First-principles data

| formula | symmetry | case | experiment | method | remark | result |
|---|---|---|---|---|---|---|
| bismuth tungstate (Bi$_2$WO$_6$) | Aea2 | -2.25% uniaxial strain along [010] | - | GW (G0W0 from HSE06) | - | calculated E$_g$ (direct) 3.737 eV |
| Pb4 Se3 Sn1 Te2 | R3m | - | - | hybrid DFT (HSE06) | doubtful: the cells may differ in a second way, such as a distortion that only some of them made, so their differences needn't come from the stated change | calculated E$_g$ (direct) 0.743 eV |
| Ge1 N1 Na1 O1 | Pmmn | - | - | hybrid DFT (HSE06) | - | calculated E$_g$ (direct) 2.771 eV; G$_{Hill}$ 97.20 GPa; Young's modulus (Voigt–Reuss–Hill average) 233.8 GPa; ν$_{VRH}$ 0.203; longitudinal wave speed c$_L$ in a polycrystal 7.129 km s⁻¹; speed of sound (shear waves, polycrystal) 4.353 km s⁻¹ |
| Br4 Cs1 F4 Fr3 | Amm2 | - | - | r²SCAN+SOC | - | calculated E$_g$ (direct) 2.901 eV |
| yttrium borate (YBO$_3$) | Pnma | - | - | hybrid DFT (HSE06) | - | calculated E$_g$ (direct) 5.798 eV |
| ordered In$_{0.5}$Ga$_{0.25}$Al$_{0.25}$Se | C2 | - | - | DFT (LDA) | - | calculated E$_g$ (direct) 1.688 eV |
| ordered Cd$_{0.25}$Hg$_{0.75}$O | Pm | +2% biaxial strain in the (010) plane, other dimensions held | - | HSE06+D3(BJ) | - | calculated E$_g$ (direct) 2.251 eV; elastic strain energy 6.958 meV/atom; mean in-plane normal stress in the tension-positive convention 3.395 GPa |
| MgTe | F-43m | - | band gap 3.5 eV (quoted in the Experimental column of Table 1) | optB88-vdW | - | calculated E$_g$ (direct) 2.385 eV |
| rhombohedral KNbO3 | R3m | +2.4% biaxial strain in the (11-20) plane | - | DD-PBE0 | - | calculated E$_g$ (direct) 4.960 eV |
| ordered CdS$_{0.25}$Se$_{0.75}$ | Pm | -1.6% biaxial strain in the (001) plane | - | r²SCANh | - | calculated E$_g$ (direct) 1.711 eV |
| lithium hexafluorosilicate (Li$_2$SiF$_6$) | P$\bar{3}$1m | - | - | r²SCAN+rVV10 | - | calculated E$_g$ (direct) 9.884 eV |
| Co2 Ni1 P6 Si3 | C2 | - | - | hybrid DFT (HSE06) | doubtful | calculated E$_g$ (direct) 0.552 eV |
| silver aluminum sulfide (AgAlS$_2$) | P3m1 | -3% biaxial strain in the (0001) plane | unstrained AgAlS2 (I-42d): band gap 3.13 eV (single crystal, room-temperature gap) | HISS | - | calculated E$_g$ (direct) 3.191 eV |
| C3 Si2 Ti1 | P3m1 | at 20 GPa | - | r²SCAN0 | - | calculated E$_g$ (direct) 2.908 eV |
| tungsten ditelluride (WTe$_2$) | R3m | -1.5% biaxial strain in the (0001) plane | - | DFT (LDA) | - | calculated E$_g$ (direct) 1.280 eV |
| stannite-type Cu$_2$HgGeTe$_4$ | - | - | - | mBJ | doubtful: the gap is so narrow that the bands may be crossed or inverted | calculated E$_g$ (direct) 0.133 eV |
| ordered Ga$_{0.25}$Al$_{0.75}$As$_{0.5}$Sb$_{0.5}$ | P3m1 | +3.38% shear strain between [0001] and [11-20] | - | HISS+SOC | - | calculated E$_g$ (direct) 0.512 eV; elastic strain energy 3.063 meV/atom; τ 1.129 GPa |
| sodium sulfate (Na$_2$SO$_4$) | I$\bar{4}$2m | - | - | v2-sregTM | - | calculated E$_g$ (direct) 5.022 eV |
| SrInBi | P3m1 | - | - | r²SCAN+D3(BJ) | - | calculated E$_g$ (direct) 0.634 eV |
| Pt1 S1 Se3 Zr1 | P3m1 | +2.25% biaxial strain in the (0001) plane | - | r²SCAN+rVV10 | - | calculated E$_g$ (direct) 0.713 eV |
| Ca1 Mg2 Se3 | Immm | - | - | hybrid DFT (HSE06) | - | calculated E$_g$ (direct) 3.127 eV |
| α-MgCl2 | R-3m | +1.8% shear strain between [1-100] and [11-20] | unstrained MgCl2 (R-3m): band gap 7.5 eV (estimated from Cl K X-ray emission and absorption spectra) | HSE06+D3 | - | calculated E$_g$ (direct) 7.048 eV; elastic strain energy 0.620 meV/atom; τ 0.479 GPa |
| scandium oxysulfide (Sc$_2$O$_2$S) | P$\bar{3}$m1 | +1.5% biaxial strain in the (0001) plane | - | sX-LDA | - | calculated E$_g$ (direct) 3.565 eV |
| H2 Li1 N1 | Cm | - | - | hybrid DFT (HSE06) | - | calculated E$_g$ (direct) 4.183 eV |
| chalcopyrite beryllium silicon nitride | - | +1.5% biaxial strain in the (100) plane | - | TASK | - | calculated E$_g$ (direct) 4.860 eV |
| In1 Mg2 N4 P1 | Pmn2$_1$ | - | - | DD-RSH-CAM | - | calculated E$_g$ (direct) 4.028 eV |
| Br3 Ca3 P1 | Pm$\bar{3}$m | - | - | DFT (PBEsol) | - | calculated E$_g$ (direct) 1.503 eV |
| Ge1 Si3 Sn2 | I$\bar{4}$m2 | +1% biaxial strain in the (001) plane | - | B3LYP | - | calculated E$_g$ (direct) 1.065 eV |
| Cl4 Li1 Y1 | C2/m | +2% uniaxial strain along [010] | - | DD-r²SCANH+SOC | - | calculated E$_g$ (direct) 7.340 eV |
| zinc-blende indium antimonide | F$\bar{4}$3m | - | band gap 0.24 eV (zinc blende) | hybrid DFT (HSE06) | - | calculated E$_g$ (direct) 0.334 eV |
| Ge3Si2C | I-4m2 | +1% biaxial strain in the (001) plane, other dimensions held | - | hybrid DFT (HSE06) | doubtful | calculated E$_g$ (direct) 0.219 eV |
| 1T-platinum disulfide | - | - | - | mTASK | - | calculated E$_g$ (direct) 1.561 eV |